wurtzite AlSb (P6<sub>3</sub>mc), (0001) in-plane biaxial strain of -3% / DFT (PBE) / directionally averaged hole effective mass (harmonic mean) 0.211 mₑ / E<sub>strained</sub> − E<sub>unstrained</sub> 20.46 meV atom⁻¹ / average in-plane stress (tensile positive) -3.780 GPa [experimental value: unstrained AlSb (F-43m): hole mass = 0.4 m_e]
VCo<sub>3</sub>N (Pm-3m) / revPBE / magnetic moment 0.96 μB per atom
BaMnSb<sub>2</sub> (I4/mmm), at p = 2 GPa / DFT (r2SCAN) / a-axis lattice constant 4.418 angstrom / lattice constant c 24.27 angstrom / density 6.110 g/cm3 / average nearest-neighbour interatomic distance 3.034 angstrom / shortest Mn–neighbor distance in the first coordination shell 2.743 angstrom / maximum first-shell bond length around manganese 2.743 angstrom [experimental value: BaMnSb2 (I4/mmm) at ambient pressure: a = 4.53, c = 24.34 Å (diffraction)]
Nb<sub>2</sub>WMoSi<sub>8</sub> (Cmm2) / PET-OMAD-S (machine-learned potential) / formation energy from the elements -0.54 eV/atom
YAl<sub>3</sub>O<sub>6</sub> (R3) / SevenNet-l3i5+D3(BJ) (machine-learned potential) / formation energy from the elements -3.16 eV/atom
Hf<sub>2</sub>Zr<sub>3</sub>O<sub>10</sub> (R-3m), at p = 2 GPa / PET-MAD-S 1.6+D3(BJ) (machine-learned potential) / V/N 10.7 Å3/atom
SnWO5 (I4mm), at 12 GPa / DFT (r2SCAN) / V/N 16.6 Å3/atom
Hf<sub>2</sub>Ti<sub>3</sub>VN<sub>6</sub> (Cm) / WC (remark: doubtful: it includes the strain energy of another functional's geometry) / formation energy from the elements -1.79 eV/atom
InAlPSb (Pmm2), ε_[001] = -1.2%, uniaxial / GW (G0W0@PBE) / calculated lowest direct bandgap 0.713 eV
T′-La<sub>2</sub>PdO<sub>4</sub>, at p = 6 GPa / r²SCAN+rVV10 (remark: doubtful) / N(E) within ~0.2 eV of E<sub>F</sub> 0.255 states/eV per atom
VTe<sub>2</sub>, nanosheet / DFT (PBE) / magnetic moment 0.33 μB per atom
RuCo<sub>5</sub> (C2/m), (100) in-plane biaxial strain of -2% / DFT (PBEsol) / magnetic moment 1.16 μB per atom
Cr<sub>2</sub>MnSb<sub>3</sub> (P-3m1), (0001) in-plane biaxial strain of +1%, no out-of-plane cell relaxation / DFT (PBEsol) / N(E) within ~0.4 eV of E<sub>F</sub> 0.625 states/eV per atom / spin polarization around the Fermi energy 10.44 % / maximum atom-resolved spin moment 2.849 μB / E<sub>strained</sub> − E<sub>unstrained</sub> 2.340 meV atom⁻¹ / average in-plane stress (tensile positive) 1.994 GPa
BaCaTi<sub>2</sub>O<sub>6</sub> (Pmm2) / rigid-ion Morse (force field) (remark: doubtful: it relaxed to a cell whose proportions differ from the given one's by over 8%) / V/N 12.1 Å3/atom
Cd<sub>3</sub>SeTe<sub>2</sub> (P-6m2) / DFT (r2SCAN) / V/N 26.9 Å3/atom
TiNiSi<sub>4</sub> (R-3m) / PET-OMat-S (machine-learned potential) / V/N 14.8 Å3/atom
HfTi<sub>2</sub>SiO<sub>8</sub> (Pm) / GW (G0W0@PBE) / calculated electronic band gap 3.52 eV
WTi<sub>3</sub>O<sub>8</sub> (C222) / SevenNet-0 (machine-learned potential) / min. optical phonon freq. at Γ (imag. as negative) 66.95 cm⁻¹
TiTaGe<sub>4</sub> (F222), (100) in-plane biaxial strain of -0.5% / DFT (PBE) / N(E) within ~0.2 eV of E<sub>F</sub> 0.337 states/eV per atom / E<sub>strained</sub> − E<sub>unstrained</sub> 0.856 meV atom⁻¹ / average in-plane stress (tensile positive) -1.557 GPa
BaSrZrTiO<sub>6</sub> (P4/n) / rigid-ion Morse (force field) (remark: doubtful) / V/N 13.4 Å3/atom
B2 ScAl, (001) in-plane biaxial strain of -1.2% / DFT (PBEsol) / N(E) within ~0.2 eV of E<sub>F</sub> 0.406 states/eV per atom / ⟨v<sub>F</sub>⟩ 4.448 10⁵ m/s / E<sub>strained</sub> − E<sub>unstrained</sub> 1.093 meV atom⁻¹ / average in-plane stress (tensile positive) -0.723 GPa
rocksalt CeSb, (001) in-plane biaxial strain of +1% / DFT (PBEsol) / magnetic moment 0.39 μB per atom [experimental value: unstrained CeSb (field-aligned paramagnetic phase above the 1/3 plateau, Fm-3m): saturation moment per atom = 1 μB (single crystal, SQUID magnetometry)]
SiO2 (I41/amd), +1.5% biaxial strain in the (100) plane / DFT (PBEsol) / lattice constant c 8.598 angstrom / density 3.761 g/cm3 / average nearest-neighbour interatomic distance 1.771 angstrom / shortest Si–neighbor distance in the first coordination shell 1.767 angstrom / maximum first-shell bond length around silicon 1.813 angstrom / out-of-plane strain ε<sub>⊥</sub> for the (100) orientation -0.774 % [experimental value: unstrained SiO2 (amorphous, fused quartz): density = 2200 kg/m³ (298 K)]
SnGeSi<sub>2</sub>Se<sub>8</sub> (P3) / MACE-MPA-0 (machine-learned potential) / formation energy from the elements -0.15 eV/atom
KNaAgI<sub>3</sub> (Pmm2) / DFT (PBEsol) / V/N 38.0 Å3/atom
Li<sub>2</sub>SrGa<sub>2</sub> (I4/mmm) / DFT (PBE) / min. optical phonon freq. at Γ (imag. as negative) 67.69 cm⁻¹
GeP, nanosheet, -0.5% in-plane biaxial strain / GLLB-SC / directionally averaged hole effective mass (harmonic mean) 0.452 mₑ
Mg<sub>2</sub>BiVN<sub>4</sub> (I-4m2) / DFT (PBE) / electronic density of states at the Fermi level N(E<sub>F</sub>) 0.419 states/eV per atom / spin polarization around the Fermi energy 71.65 % / maximum atom-resolved spin moment 0.960 μB
Fe<sub>2</sub>CoPd (P4/mmm), at the lattice parameters of Fe<sub>2</sub>CoNi / DFT (PBEsol) (remark: doubtful) / N(E) within ~0.2 eV of E<sub>F</sub> 1.122 states/eV per atom / spin polarization around the Fermi energy -7.56 %
galena (PbS) (Fm-3m) / MACE-MPA-0 (machine-learned potential) / V/N 27.3 Å3/atom [experimental value: volume = 26.15 Å³/atom (diffraction)]
L11 NiCu (R-3m) / DFT (PBE) / ⟨v<sub>F</sub>⟩ 3.550 10⁵ m/s
Al2AsN (Cm), +1% biaxial strain in the (010) plane, other dimensions held / SevenNet-l3i5 (machine-learned potential) / E<sub>strained</sub> − E<sub>unstrained</sub> 2.179 meV atom⁻¹ / average in-plane stress (tensile positive) 2.156 GPa